HISS predicts that VRu3 [Pm-3m] has a volume of 13.0 Å³/atom.
rev-vdW-DF2 predicts that Ti3S3SeTe2 [Cm] has a volume of 22.7 Å³/atom.
DFT-r2SCAN predicts that Ta3Ru4Cu [Pmmm] has a volume of 15.1 Å³/atom.
When ZnS (4-layer polytype, P63mc) is measured, the volume is 19.81 Å³/atom (diffraction). Stillinger-Weber (force field) predicts that ZnS [P3m1] has a volume of 19.7 Å³/atom.